DFT results

Crystal	Space group	Case	Method	Cell volume per atom [Å3/atom]	experiment
SnInAg2	No. 156	ε_biax = +1.6% in the (0001) plane	DFT (PBEsol)	21.3	-
SbBPAs	No. 160	-	PET-MAD-S 1.6 (machine-learned potential)	19.2	-
Al3P2As	No. 156	-	SevenNet-0 (machine-learned potential)	21.6	-
ST12 germanium	-	-	PET-MAD-S 1.6 (machine-learned potential)	20.8	volume 20.45 Å³/atom (diffraction)
Ti4SnC3Ge2	No. 156	-	PET-MAD-S 1.6 (machine-learned potential)	16.8	-
Al2Ni3Ti3	No. 6	ε_[001] = -2%, uniaxial	MEAM (force field)	13.7	-
MgB2TiO6	R-3	-	DFT-LDA	8.8	-
10H-SiC	P3m1	-	DFT (PBEsol)	10.4	volume 10.34 Å³/atom (diffraction)
Co2FeMn	No. 35	-	MEAM (force field)	11.5	-
ordered AlP0.25As0.75	No. 25	ε_biax = +2% in the (001) plane	r2SCAN+D3(BJ)	22.5	-
ordered Ga1.5Al0.5AsBi	No. 6	ε_biax = +2% in the (001) plane	PET-MAD-S 1.6 (machine-learned potential)	28.1	-
Sr4Sn3	I-43d	-	PET-OMat-S (machine-learned potential)	36.9	-
orthorhombic CoMnSi	No. 62	-	DFT (PBE)	11.9	volume 12.27 Å³/atom (diffraction)
ordered Zn0.5Cd0.5WO3	No. 155	-	DFT (PBEsol)	11.1	-
InGaS3	Cm	+0.75% biaxial strain in the (010) plane	PET-MAD-S 1.6+D3(BJ) (machine-learned potential)	21.3	-
Cu2ClBr	P3m1	+0.8% biaxial strain in the (0001) plane	PET-MAD-S 1.6 (machine-learned potential)	21.0	-